Computed values

Compound; Space group; System; Functional; Remark; Volume [Å³/atom]; lab value
C₂Cl₁₆Si₆; P-1; at 1.5 GPa; HSE06+D3; -; 22.9; -
LaGa₂Si₂; P-3m1; -; PBEsol; doubtful: two programs disagree under PBEsol; 21.5; -
β-Sn; I41/amd; -1.2% uniaxial strain along [001]; r2SCAN; -; 27.5; unstrained Sn (I41/amd): volume = 27.06 Å³/atom (298 K, diffraction)
Ni₂Co₃Ru₅; Amm2; Amm2 order with 40% unlike pairs; PBEsol; -; 11.9; -
GaAlSe₃; Cmc2₁; +2% uniaxial strain along [001]; r2SCAN+D3(BJ); -; 23.6; -
Pb₄Zn₂S₃Te₃; P3m1; at 3 GPa; PBEsol; -; 30.9; -
Ti2MnAu2CoAl2; P-4m2; -; PET-OMat-S (machine-learned potential); -; 14.6; -
ordered Al₀.₂₅In₀.₇₅Br₃; C2; +0.8% biaxial strain in the (100) plane; r2SCAN+D3(BJ); -; 30.7; -
ordered Mg₀.₅Zn₀.₅O; C2/m; -; PBEsol; -; 9.5; -
C₁₁H₇N; P2₁; -; r2SCAN+D3(BJ); doubtful: the cell isn't fully relaxed; 9.8; volume = 10.20 Å³/atom (100 K, diffraction)
Zn₃SSeTe; Imm2; +1.5% uniaxial strain along [010]; PBEsol; -; 23.2; -
Ca₄MgSe₅; R-3m; -; PBEsol; -; 24.3; -
Pb₅SnSe₆; C2/m; -; HSE06; -; 29.0; -
ScTi₃Bi₂P₂; P-6m2; P3m1 order with 28% unlike pairs; PET-OMAD-S (machine-learned potential); -; 19.0; -
SbSe₂; P-3m1; -; rev-vdW-DF2; -; 25.8; -
Y₂FeO₄; I4/mmm; at 4 GPa; r2SCAN; -; 11.8; -
LiCrTe₂; R-3m; -; HSE06; -; 29.1; -
Ta₃Fe; Pm-3n; -; HISS; -; 15.8; -
SO₂; P4₂/mnm; -; vdW-DF3-opt2; -; 10.4; SO2 (Aea2): volume = 18.45 Å³/atom (143 K, diffraction)
PdNi3Au3In3; P3m1; -0.8% biaxial strain in the (0001) plane; r2SCAN; -; 17.1; -
Ba₂Pb₄HfO₈; I4/mmm; at 6 GPa; PBEsol; -; 17.6; -
Ba₂NiAg₃Si₂; P3m1; -; HSE06; -; 24.1; -
PdNi₅Te₆Se₂; R3m; -1% biaxial strain in the (0001) plane; SevenNet-0 (machine-learned potential); -; 21.4; -
AlAs; -; -; PBEsol; -; 22.9; volume = 22.67 Å³/atom (diffraction)
α-Bi₂O₃; -; +1% uniaxial strain along [100]; SevenNet-l3i5 (machine-learned potential); -; 17.2; unstrained Bi2O3 (P21/c): volume = 16.51 Å³/atom (diffraction)
Fe₃Al₂Si; P-3m1; -1% biaxial strain in the (0001) plane; r2SCAN; -; 10.8; -
HfPd₈; I4/mmm; +1% uniaxial strain along [001]; HSE06; -; 15.4; -
C₈H₁₈N₂O₄; C2/m; at 3 GPa; rVV10; -; 7.1; C8H18N2O4 (C2/m) at ambient pressure: volume = 8.38 Å³/atom (298 K, diffraction)
RbAuF₆; R-3m; -; PET-MAD-S 1.6 (machine-learned potential); -; 16.5; -
Ga₇P₂As₃Sb₂; Cm; at 1 GPa; PET-MAD-S 1.6+D3(BJ) (machine-learned potential); -; 22.9; -
TaCu₅; P-62m; -; PBEsol; -; 12.5; -
SrRh₂S₆; P-31m; -; HSE06; -; 19.7; -